Computed values

crystal	method	largest atomic moment [μB]	magnetisation [T]	lead of parallel spins over the best other order [meV per magnetic atom]	lab value
mullite-type Fe4Bi2O9	r2SCAN+U	3.95	0.00	-191	ordered moment = 3.52 μB (single crystal, for Fe, 15 K, single-crystal neutron diffraction)